Simulation summary

Ba2BiNbO6 (space group P4/mmm), at 2.5 GPa | r²SCAN+D3(BJ)-ATM | theoretical E_gap: 0.00 eV; vs measured: Ba2BiNbO6 (double perovskite, R-3): band gap 2.8 eV (film, 300 K, UV-vis-NIR absorption)
BiSbSe2Te, freestanding sheet, uniaxial Δa/a0 = +1%, with a the shortest lattice vector | WC | theoretical E_gap: 0.78 eV
GeTi2O6 (space group C2) | r²SCAN0 | theoretical E_gap: 6.52 eV
cubic perovskite cesium tin fluoride | DFT (PBE) | theoretical E_gap: 1.43 eV
niobium arsenide (space group I41md) | WC | theoretical E_gap: 0.00 eV; vs measured: band gap 0 eV (metallic, no gap)
AlBN2 (space group P-6m2), at 8 GPa | HSE06@PBE | theoretical E_gap: 3.10 eV
Cs2NaBiI6 (space group Fm-3m), +1.5% biaxial strain in the (111) plane, other dimensions held | HSE06@PBE | theoretical E_gap: 2.95 eV
Ca2Rb2AsSb (space group P4mm) | DFT (PBEsol) | theoretical E_gap: 1.47 eV
AlIn5SbPAs4 (space group Pm) | DFT (PBE) | theoretical E_gap: 0.00 eV
SnO2 (space group P63mc), +3% biaxial strain in the (0001) plane | GW (G0W0 from PBE) | theoretical E_gap: 1.74 eV; vs measured: unstrained SnO2 (P42/mnm): band gap 3.47 eV (298 K)
2H epsilon-gallium(II) selenide | PBE0 | theoretical E_gap: 2.31 eV; vs measured: band gap 2.0 eV (300 K)
NiLiOS (space group R3m) | DFT (PBEsol) | theoretical E_gap: 0.00 eV